DFT results

r²SCAN predicts that the (103) surface plane of lanthanum copper germanide LaCu$_{2}$Ge$_{2}$ (space group I4/mmm, tetragonal) (remark: on (103), N next to La, H to Ge and La) has an energy barrier for dissociating gaseous NH$_{3}$ on the surface (r²SCAN) of 0.53 eV, a kinetic barrier to dissociation of surface-bound NH$_{3}$ with the r2SCAN meta-GGA of 1.36 eV and an E$_{TS}$ for NH$_{3}$ dissociation in r2SCAN of 0.528 eV. HSE06 predicts that MgZnS2 (space group Pna21) has a calculated E$_{gap}$ of 4.08 eV. r2SCAN+rVV10 gives the (210) surface plane of titanium niobium phosphide TiNbP (space group Pnma, orthorhombic) a surface energy γ of 2.31 J/m2. r²SCAN predicts that Ge$_{5}$F$_{12}$ (space group P2$_{1}$/c, monoclinic) has a ΔE$_{f}$ of -2.32 eV atom⁻¹. r2SCAN+rVV10 predicts that the (100) surface plane of Ba$_{2}$HoSbO$_{6}$ (space group Fm$\bar{3}$m, cubic) (remark: 4f levels left out) has a semilocal EA of 0.34 eV and a VBM depth below vacuum (semi-local functional) of 5.06 eV. r2SCANh predicts that the calcium magnesium titanium oxide Ca$_{23}$MgTi$_{4}$O$_{32}$ (space group Cmmm, orthorhombic) has a ρ$_{calc}$ of 3.33 g/cm^3 and an E$_{hull}$ (compound itself excluded from the hull) of 27 meV atom⁻¹. HSE06 predicts that BiAlO3 (space group R3m) has a calculated E$_{gap}$ of 4.01 eV. HSE06 predicts that the manganese gallium sulfide MnGa$_{2}$S$_{4}$ (space group I$\bar{4}$, tetragonal) has a calculated E$_{gap}$ of 3.58 eV. In the lab, it shows a band gap of 3.75 eV (single crystal, along c, spectroscopic ellipsometry). HSE06 gives WCd$_{7}$Zn$_{8}$Si$_{16}$P$_{32}$ (space group I$\bar{4}$, tetragonal) a calculated E$_{gap}$ of 1.12 eV. r²SCAN gives CuCd2InS4 (space group Pmn21) a ρ$_{calc}$ of 4.75 g/cm^3, an E$_{hull}$ (compound itself excluded from the hull) of 9 meV atom⁻¹ and an E$_{coh}$ per atom of 3.24 eV atom⁻¹. HSE06 predicts that the mercury indium selenide HgIn$_{2}$Se$_{4}$ (space group I$\bar{4}$, tetragonal) has a calculated E$_{gap}$ of 1.44 eV. In the lab, it shows a band gap of 1.58 eV (experimental column of Table 2). r²SCAN gives the (001) surface plane of Ba$_{3}$MgSi$_{2}$O$_{8}$ (space group C2/c, monoclinic) (remark: may be polar) a surface energy γ of 1.91 J/m2. HSE06 (on a learned potential's structures, which DFT didn't relax again where its forces were small, with any size correction from that potential's own relaxations, and in HSE06's lattice) gives the lanthanum vanadium oxide La$_{3}$VO$_{6}$ (space group Cmc2$_{1}$, orthorhombic) an E$_{m}$ (Cu_i, lowest-barrier path, HSE06) of 0.391 eV. r²SCAN gives the (10$\bar{1}$2) surface plane of C14 Laves phase Mg$_{2}$Cu$_{3}$Si a surface energy γ of 1.33 J/m2. HSE06 predicts that the magnesium tin oxide MgSn$_{2}$O$_{3}$ (space group Pnma, orthorhombic) has a calculated E$_{gap}$ of 1.63 eV. r²SCAN gives Gd(OH)S (space group Pnma, orthorhombic) a total magnetic moment per atom of 0.00 μB/atom.